formula  space group  method  calculated E_gap [eV]  expt.
Si19C4  P-43n  HSE06  1.48  -
Ge2 Pb1 Sn1 Te4  No. 8  r²SCAN+rVV10  0.66  -
N1 Te3 Y3  No. 14  HSE06  1.79  -
Cd1 O5 Zn4  No. 115  HSE06  1.70  -
ZnO  F-43m  DD-r²SCANH with spin-orbit coupling  3.13  band gap = 3.27 eV (zinc blende)
Cs2 Ge2 Te5  No. 15  r²SCAN+rVV10  1.23  -
Cu3 K1 O6 Sn2  No. 12  r2SCAN  0.47  -
Cd2P2Se6 (cadmium phosphorus triselenide)  No. 148  G0W0 with spin-orbit coupling  2.32  band gap = 2.28 eV (rhombohedral)
As1 F1 Mn2  No. 24  HSE06  0.53  -
Cd3 K6 S16 V4  No. 220  HSE06  2.25  -
As2 Br3 Zn4  No. 205  HSE06  2.65  -
Fe6 O7  No. 14  r²SCAN+U  1.03  -
gamma-GaSe  R3m  HSE06  1.84  band gap = 2.1 eV (Photoluminescence)
K1 N8 Si4 Ta1 W1  No. 26  HSE06  0.92  -
Ag1 Li2 Ta1 Te4  No. 111  HSE06  2.01  -
CuGa6AsS5  P31m  r2SCAN  1.10  -
Ag1 As2 H2 In1 Sr2  No. 115  HSE06  0.92  -
Ba4 O12 Sn1 Ti2 Zr1  No. 166  HSE06  4.28  -
Cu1 Li2 S4 V1  No. 121  r2SCAN  0.53  -
As1 O3 Sc1  No. 148  HSE06  4.21  -
Cd1 Te2  No. 205  HSE06  1.05  Cd1 Te2 (Pa-3): band gap = 1.08 eV (film, indirect gap)
Al2S3  Imm2  DD-RSH-CAM  3.81  Al2S3 (wurtzite): band gap = 4.1 eV (298 K)
Pd1 Te3  No. 166  vdW-DF3-opt2  0.00  -
In5 Na1 Te8  No. 119  HSE06  0.83  -